First-principles data

formula	space group	system	lab value	theory	theoretical band gap [eV]
Se3Te2	Cc	-	Te0.4Se0.6 (alloy, P3121): band gap 1.25 eV (film, transmittance and reflectance)	HSE06+D3(BJ)	1.4
α-SrSiO$_3$	C2/c	biaxially strained by -0.5% in the (010) plane	-	HSE06	6.4